Computed values

DFT-HSE06 gives Ag2SnTe3 (010) [Fdd2] (13.5 Å film) a calculated direct band gap of 0.985 eV.
MS2 gives the (11-20) face of barium titanium selenide (BaTiSe3) [P3m1] (9.0 Å film) a calculated direct band gap of 1.121 eV. As measured, bulk BaTiSe3 (P31c) has a band gap of 0.2 eV (lowest absorption edge in polarised infrared transmission).
DFT-HSE06 predicts that MgSc2SnO6 [P-3m1] has a calculated direct band gap of 1.922 eV.
DFT (LDA) predicts that In2GaAl2As5 (010) [Imm2] (6.2 Å film) has a calculated direct band gap of 0.654 eV.
HSE12 gives InAl4PSb4 (100) [I-4] (9.6 Å film) a calculated direct band gap of 1.271 eV.
HSE12 predicts that LiBaGaP2 [C2/m] has a calculated direct band gap of 1.673 eV.
N12-SX predicts that CsAgCdTe2 [I-4m2] has a calculated direct band gap of 1.772 eV.
DFT-HSE06 gives CaHgSn (11-20) [P63mc] (9.6 Å film) a calculated direct band gap of 0.365 eV.